Calculated properties

MgPtMoO6 (P2_1/m) / r2SCAN / computed energy band gap 0.91 eV
rubidium polyphosphate (RbPO3) (P1) / r2SCAN / computed energy band gap 5.68 eV
GeTa2O7 (C2/c) / r2SCAN+rVV10 / computed energy band gap 3.36 eV
titanium(IV) sulfide (TiS2) (Pnma) / r2SCAN / computed energy band gap 0.44 eV; vs measured: TiS2 (P-3m1): band gap 0.3 eV (give or take 0.1, an indirect gap, at an unstated temperature, by angle-resolved photoemission, on a nearly stoichiometric sample)
Mn2SiTeF6 (Fdd2) / r2SCAN+U / computed energy band gap 3.49 eV
AIS (AgInS2) (Pna2_1) / HSE06 / computed energy band gap 1.66 eV; vs measured: band gap 1.96 eV (orthorhombic, single crystal)
Ba4BiFe5O13 (P6_3mc) / HSE06 / computed energy band gap 2.73 eV
Mn2Os2O7 (I4122) / r2SCAN / computed energy band gap 0.43 eV
Zn5Al6SiO16 (P2/m) / HSE06 / computed energy band gap 4.99 eV
Eu(SH)Br (P6_3mc) / r2SCAN+rVV10 / computed energy band gap 0.79 eV
MnFeCo (P-3m1) / r2SCAN / computed energy band gap 0.00 eV
In2HfO5 (P2_1/c) / r2SCAN / computed energy band gap 1.98 eV
Fe5O8 (P43212) / HSE06 / computed energy band gap 1.64 eV
Hf2NbO6 (P21/c) / HSE06 / computed energy band gap 1.32 eV
LaCuSiTe4 (P4/nbm) / r2SCAN+rVV10 / computed energy band gap 0.00 eV
SrAuSnF7 (Pma2) / r2SCAN / computed energy band gap 1.20 eV
CaMo4Au2 (Amm2) / r2SCAN / computed energy band gap 0.00 eV
Ti2(CN2)3 (P6_322) / r2SCAN / computed energy band gap 0.09 eV
SrMn2Ge (C2/m) / r2SCAN / computed energy band gap 0.00 eV
RbSc3In3(NO2)F20 (Pm), start: r²SCAN / GW (G0W0 from r2SCAN) / computed energy band gap 7.97 eV
BiPtAlSe4 (Pnma) / r2SCAN+rVV10 / computed energy band gap 1.00 eV
CoMnF6 (P-1) / r2SCAN+U / computed energy band gap 0.96 eV
Ca2GaZr2N5 (P3m1) / HSE06 / computed energy band gap 1.75 eV
silver difluoride (AgF2) (Cmce) / HSE06 / computed energy band gap 2.65 eV; vs measured: AgF2 (alpha-AgF2, Pbca): band gap 2.2 eV (ceramic, spectroscopic ellipsometry)